Simulation summary

r2SCAN meta-GGA run on CaCuSeF (space group P4/nmm) finished: formation energy = -2.22 eV/atom
r2SCAN+rVV10 run on NbSe2Br2 (space group C2/m) finished: formation energy = -0.90 eV/atom
r2SCAN+rVV10 run on BaB2O4 (space group P2_1/c) finished: formation energy = -2.94 eV/atom
GGA-PBE run on beta-Ag2Se finished: formation energy = -0.07 eV/atom [measured: formation enthalpy -38 kJ/mol (298 K)]
r2SCAN+rVV10 run on CoFe2S6 (space group Pnnm) finished: formation energy = -0.52 eV/atom
r2SCAN+rVV10 run on wurtzite MnO (space group P63mc) finished: formation energy = -1.93 eV/atom [measured: MnO (Fm-3m): formation enthalpy -385.2 kJ/mol (powder, tabulated thermochemical value)]
r2SCAN meta-GGA run on Cr2SeSBr (space group Pnma) finished: formation energy = -0.92 eV/atom
GGA-PBE run on Fe2Zn (space group Fd-3m) finished: formation energy = 0.17 eV/atom
r2SCAN meta-GGA run on LaSn (space group Pm-3m), no spin finished: formation energy = -0.72 eV/atom
r2SCAN meta-GGA run on KNaCo4As4 (space group P4/mmm) finished: formation energy = -0.34 eV/atom
r2SCAN meta-GGA run on MnGaAl (space group P4/nmm) finished: formation energy = -0.18 eV/atom
GGA-PBE run on CsSrLuCl6 (space group P312) finished: formation energy = -2.35 eV/atom
GGA-PBE run on VO2(M1) finished: formation energy = -2.34 eV/atom [measured: formation enthalpy -172 kcal/mol (298 K)]
r2SCAN meta-GGA run on Rb2TlGaF6 (space group Fm-3m) finished: formation energy = -2.80 eV/atom
r2SCAN meta-GGA run on Ti3HgH3 (space group Pm-3n) finished: formation energy = -0.41 eV/atom
GGA-PBE run on TiMo4B15 (space group P-62m) finished: formation energy = -0.10 eV/atom